Computed values

tetragonal ZrMn2B2 (100) in I4/mmm (6.7 Å film) was studied in HISS, where its theoretical VBM–CBM gap equals 0.00 eV.
The (001) surface of SrIrSi in P213 (12.9 Å film) was studied in DFT-HSE06, where its theoretical VBM–CBM gap equals 0.00 eV.
Within DFT-HSE06, tetragonal YNi4As2 (001) in P42/mnm (5.6 Å film) is found to have a theoretical VBM–CBM gap of 0.00 eV.
Within r2SCAN+rVV10, orthorhombic Zr2Co2Al (010) in Immm (13.0 Å film) is found to have a theoretical VBM–CBM gap of 0.00 eV.
A (100) film of Au3Ag8 (about 9 Å thick ({510} on the underlying cubic axes), with Cu for the outermost Ag) was studied in DFT-HSE06, where its theoretical VBM–CBM gap equals 0.00 eV.
The (100) surface of TiCu2 in Cmcm (11.8 Å film) was studied in DFT-HSE06, where its theoretical VBM–CBM gap equals 0.00 eV.
orthorhombic YbAu3 in Pmmn was studied in DFT-HSE06, where its theoretical VBM–CBM gap equals 0.00 eV.
Within BLYP+SOC, monoclinic MnFe3Ni2 (001) in C2/m (5.2 Å film) is found to have a theoretical VBM–CBM gap of 0.00 eV.
Within DFT-HSE06, the (11-20) surface of HfTi2C2N in P3m1 (7.8 Å film) is found to have a theoretical VBM–CBM gap of 0.00 eV.
orthorhombic BeCd2SeTe2 (010) in Imm2 (8.5 Å film) was studied in DFT-HSE06, where its theoretical VBM–CBM gap equals 2.02 eV.
Within r2SCAN+SOC, tetragonal CaPtAuAl2 (100) in P4/nmm (4.3 Å film) is found to have a theoretical VBM–CBM gap of 0.00 eV.
Within DFT-HSE06, the (010) surface of Pb4S3Se in P21/m (6.3 Å film) is found to have a theoretical VBM–CBM gap of 1.19 eV.
orthorhombic Pb2SnS3 (110) in Pmmn (11.7 Å film) was studied in HSEsol, where its theoretical VBM–CBM gap equals 1.35 eV.
monoclinic LaLuW3O12 in Cc was studied in DFT-r2SCAN, where its theoretical VBM–CBM gap equals 4.12 eV.
monoclinic Cs2In2As2O (010) in C2/m (10.8 Å film) was studied in DFT-HSE06, where its theoretical VBM–CBM gap equals 1.48 eV.
Within DFT-HSE06, the (001) surface of Sc2S3 in Fddd (16.4 Å film) is found to have a theoretical VBM–CBM gap of 2.19 eV. As measured, Sc2S3 (Fddd) has an optical gap of 2.53 eV (at an unstated temperature, by diffuse reflectance, on a powder).